DFT results

Calculations on Na4SiGeO6 in No. 8 (pressurized to 3 GPa) with PET-OMat-S (machine-learned potential) yield a V/N of 13.2 Å3/atom. Calculations on CZTSe (Cu2ZnSnSe4) in No. 121 (ε_[100] = +0.8%, uniaxial) with DFT-r2SCAN yield a V/N of 23.2 Å3/atom. As measured, unstrained Cu2ZnSnSe4 (I-42m) has a volume of 22.93 Å³/atom (diffraction). With rVV10, we obtain for Ge2InSbTe5 in P3m1 (-3% uniaxial strain along [1-100]) a V/N of 31.2 Å3/atom. With DFT-PBEsol, we obtain for InVC2 in No. 160 (+1.5% (11-20) biaxial strain) a V/N of 13.8 Å3/atom. Calculations on SnGeSb4Te8 in P1 with DFT-PBE yield a V/N of 35.0 Å3/atom. With DFT-PBEsol, we obtain for LaThRu6B4 in No. 191 (-1% (10-10) biaxial strain) a V/N of 13.1 Å3/atom. Calculations on Bi2RuFeO6 in No. 146 (+2% (0001) biaxial strain) with DFT-PBEsol yield a V/N of 12.2 Å3/atom. With DFT-PBE, we obtain for chromium metal (Cr) in No. 229 (remark: doubtful) a V/N of 11.5 Å3/atom. Measurements on it find a volume of 11.99 Å³/atom (diffraction). Calculations on AlBNAs in P-6m2 (at 3 GPa) with PBE+D3(BJ) yield a V/N of 13.8 Å3/atom. Calculations on La2GeI2 in R-3m with MACE-MPA-0+D3(BJ) (machine-learned potential) yield a V/N of 36.1 Å3/atom. When La2GeI2 (R-3m) is measured, the volume is 37.51 Å³/atom (diffraction). Calculations on wurtzite CuCl in P63mc (+1.6% uniaxial strain along [1-100]) with r2SCAN+D3(BJ) yield a V/N of 18.9 Å3/atom. As measured, unstrained CuCl (P63mc) has a volume of 21.25 Å³/atom (diffraction). With DFT-PBE, we obtain for TiWCN in No. 143 (pressurized to 5 GPa) a V/N of 10.7 Å3/atom. With PET-OMat-S (machine-learned potential), we obtain for Si6C4SnGe in P1 (+0.5% biaxial strain in the (001) plane) a V/N of 14.0 Å3/atom. With PET-OMat-S (machine-learned potential), we obtain for WCoGe in P-62m a V/N of 13.5 Å3/atom. With DFT-r2SCAN, we obtain for TiSi3O8 in P3m1 a V/N of 18.6 Å3/atom. Calculations on ZnCdIn4Se8 in No. 5 (ε_[001] = +0.5%, uniaxial) with DFT-PBEsol yield a V/N of 27.4 Å3/atom. Calculations on Si3Ge2Sn in No. 156 (+0.5% (0001) biaxial strain) with GFN1-xTB (tight binding) yield a V/N of 24.5 Å3/atom. With DFT (LDA), we obtain for MgSc7 in No. 187 (+1.2% (0001) biaxial strain) a V/N of 22.7 Å3/atom. Calculations on CuVTeSe in No. 25 with DFT-PBEsol yield a V/N of 23.6 Å3/atom. With r2SCAN+SOC, we obtain for InGaTe2 in I222 a V/N of 31.1 Å3/atom. With Stillinger-Weber (force field), we obtain for Hg6TeS2Se3 in No. 5 a V/N of 27.9 Å3/atom. With DFT-PBEsol, we obtain for LuYO2F2 in No. 160 a V/N of 12.6 Å3/atom. Calculations on HgCdSe2 in P3m1 with Stillinger-Weber (force field) yield a V/N of 27.9 Å3/atom. Calculations on La2CuVO6 in No. 123 with DFT-PBEsol yield a V/N of 11.5 Å3/atom. Calculations on B2 AuCd in No. 221 (+0.8% (001) biaxial strain) with revPBE yield a V/N of 19.9 Å3/atom. Measurements on unstrained AuCd (Pm-3m) find a volume of 18.30 Å³/atom (diffraction). With EAM (force field), we obtain for Fe2Co2PtNi in P4mm (+1.2% biaxial strain in the (001) plane) a V/N of 11.6 Å3/atom. Calculations on Sr2SnZrO6 in No. 123 with PW91 yield a V/N of 14.4 Å3/atom. Calculations on full-Heusler TaFe2Al with DFT-PBE yield a V/N of 13.0 Å3/atom. Calculations on Pr3InN in Pm-3m with DFT-PBEsol yield a V/N of 22.8 Å3/atom. When it is measured, the volume is 25.14 Å³/atom (diffraction). Calculations on Pb3SnS4 in No. 123 with optB88-vdW yield a V/N of 26.5 Å3/atom. With DFT-PBE, we obtain for NaBaHfBiO6 in No. 216 a V/N of 14.7 Å3/atom. With PET-OMat-S (machine-learned potential), we obtain for KSrWNbO6 in No. 216 a V/N of 13.5 Å3/atom.